Simulation summary

In experiments on the (111) surface of Ni (Fm-3m), the work function is 5.35 eV (fcc, (111) face). The (111) surface of nickel (Ni) (Fm-3m) (6.0 Å thick film) was studied in r2SCAN (remark: doubtful: the cells may be in different spin or electronic states, so their differences needn't come from the stated change), where its work function equals 4.82 eV.

Within BEEF-vdW, Zr6C2N(101) (P42/mnm) (9.5 Å thick film) is found to have a work function of 3.38 eV.

Within HSE06, the (10-10) surface of Ti3Ir2In3 (P-62m) (19.0 Å film) is found to have a work function of 4.18 eV.

Within HSE06, a (001) film of Zr3Sn (approximately 10 Å thick, with Pb on the outermost Sn sites) is found to have a work function of 4.10 eV.

Within vdW-DF3-opt1, ordered Hf0.5Ti1.5Cu(110) (P4mm) (4.2 Å thick film) is found to have a work function of 4.15 eV.

YAgCu(110) (I4mm) (10.0 Å thick film) was studied in HSE06, where its work function equals 3.53 eV.

CrSi2-type tantalum digermanide(11-20) (4.1 Å thick film) was studied in HSE06, where its work function equals 4.56 eV.

Sc2RuCo(110) (P4/mmm) (8.8 Å thick film) was studied in PBEsol, where its work function equals 4.06 eV.

A (10-10) film of Ti2NiAl3 (about 9 Å thick, orientation given in the ordered crystal's axes, with platinum in place of the outermost aluminum) was studied in WC (remark: doubtful), where its work function equals 3.94 eV.

The (100) surface of CaAgCuSi2 (I-4m2) (6.2 Å film) was studied in SCAN+rVV10 (remark: doubtful), where its work function equals 4.12 eV.

Ni5Ge(100) (Cmmm) (7.1 Å thick film) was studied in HSE06 (remark: doubtful), where its work function equals 4.45 eV.

TaPtCuZn(110) (F-43m) (13.0 Å thick film) was studied in r2SCAN, where its work function equals 4.63 eV.

NiCuTe(110) (F-43m) (8.2 Å thick film) was studied in LDA, where its work function equals 4.86 eV.

TiTaO4(001) (P2/c) (5.0 Å thick film) was studied in v2-sregTM, where its work function equals 4.12 eV.

Within HSEsol, Ti7Nb3(010) (C2/m) (9.2 Å thick film) is found to have a work function of 4.66 eV.

Ta4Mo(10-11) (R-3m) (11.5 Å thick film) was studied in PBEsol, where its work function equals 3.74 eV.

PdIrTe3(110) (Cmc21) (8.0 Å thick film) was studied in LDA, where its work function equals 5.08 eV.

Within PBEsol, a (10-10) film of WCr2 (approximately 8 Å thick, with V on the outermost Cr sites) is found to have a work function of 4.49 eV.

Within r2SCAN, ordered Ca2AgIn0.5Ga0.5(11-20) (R-3m) (13.0 Å thick film) is found to have a work function of 3.20 eV.

WSi2C3(010) (Imm2) (19.1 Å thick film) was studied in vdW-DF-cx, where its work function equals 5.39 eV.

The (100) surface of Ti2ZnAl3 (Cmmm) (3.8 Å film) was studied in HSE06, where its work function equals 4.11 eV.

Within r2SCAN, the (110) surface of MgRuCoSi (F-43m) (10.3 Å film) is found to have a work function of 4.23 eV.

CrB-type HfAl(110) (12.3 Å thick film) was studied in r2SCAN, where its work function equals 3.21 eV.

CaAs2(010) (P21/m) (9.4 Å thick film) was studied in HSE06, where its work function equals 4.23 eV.